DFT results

* Pt2AgAu (P2/m), (001) plane strained biaxially by +1%: PET-MAD-S 1.6 (machine-learned potential) (remark: without LO-TO splitting) highest-frequency Γ mode without LO–TO splitting 191 cm^-1
* Heusler MnFe2Si, under uniaxial strain of +0.75% in the [001] direction: DFT-PBEsol (remark: without LO-TO splitting) highest-frequency Γ mode without LO–TO splitting 350 cm^-1
* ordered Cs0.25Rb0.25K0.5Cl (P2/m): DFT-PBEsol (remark: without LO-TO splitting) highest-frequency Γ mode without LO–TO splitting 150 cm^-1
* ordered CdPbS0.5Se1.5 (P3m1): DFT-HSE06 (remark: without LO-TO splitting) highest-frequency Γ mode without LO–TO splitting 210 cm^-1
* Sr2IrH5 (I4mm), under uniaxial strain of +3.6% in the [001] direction: PBEsol+D3(BJ) (remark: without LO-TO splitting) highest-frequency Γ mode without LO–TO splitting 1959 cm^-1
* FeGe2 (I4/mcm), +2.4% biaxial strain in the (110) plane, other dimensions held: DFT-r2SCAN (remark: without LO-TO splitting) highest-frequency Γ mode without LO–TO splitting 264 cm^-1
* CsNa2RhCl6 (R-3), at p = 6 GPa: DFT-r2SCAN (remark: without LO-TO splitting) highest-frequency Γ mode without LO–TO splitting 346 cm^-1
* zinc-blende GaSb (F-43m): DFT-r2SCAN (remark: without LO-TO splitting) highest-frequency Γ mode without LO–TO splitting 224 cm^-1 [experimental value: highest zone-centre phonon = 226 cm⁻¹ (by Raman scattering, on a bulk sample)]